Simulation summary

GFN1-xTB (tight binding) gives In4AsN3 in P-43m a volume of 19.4 Å³ per atom.
GGA-PBEsol predicts that Ni2Ir3RuSi3 in P3m1 (uniaxial [0001] strain of -2%) has a volume of 14.0 Å³ per atom.
Experimentally, FeNi (P4/mmm) has a volume of 11.49 Å³/atom (diffraction). PET-OMat-S (machine-learned potential) predicts that tetrataenite (FeNi) has a volume of 11.2 Å³ per atom.
PBE+D3(BJ) predicts that MoHf2SnS8 in P3m1 has a volume of 20.5 Å³ per atom.
GGA-PBEsol gives AgLiSb2F12 in R-3m a volume of 17.3 Å³ per atom.
Experiment gives MoSi2 (I4/mmm) a volume of 13.42 Å³/atom (diffraction). GGA-PBE gives hexagonal moly disilicide a volume of 13.5 Å³ per atom.
PET-OMat-S (machine-learned potential) predicts that HfNbGe2Si2 in C2 has a volume of 16.3 Å³ per atom.
Experimentally, MnS (Fm-3m) has a volume of 17.82 Å³/atom (diffraction). PBE+D2 gives manganese monosulfide in Fm-3m (remark: not the ground state) a volume of 15.6 Å³ per atom.
rigid-ion Morse (force field) predicts that SnSi3O8 in C2 has a volume of 14.8 Å³ per atom.
SevenNet-l3i5 (machine-learned potential) gives ZrHf2GeO8 in Amm2 a volume of 11.3 Å³ per atom.
GGA-PBE gives W4Mo in C2/m (+1.6% biaxial strain in the (100) plane) a volume of 16.3 Å³ per atom.
GGA-PBEsol gives In8P7As in Fmm2 a volume of 25.7 Å³ per atom.
PET-MAD-S 1.6 (machine-learned potential) gives Al4ZnAg2Pd in Amm2 a volume of 16.0 Å³ per atom.
GGA-PBEsol gives ZnMgO2 in R3m (-0.75% (10-10) biaxial strain) a volume of 11.8 Å³ per atom.
optB88-vdW gives GeSi2O6 in C222 (-1% uniaxial strain along [100]) a volume of 14.6 Å³ per atom.
GGA-PBEsol gives Al2GaInN4 in P-42m a volume of 12.0 Å³ per atom.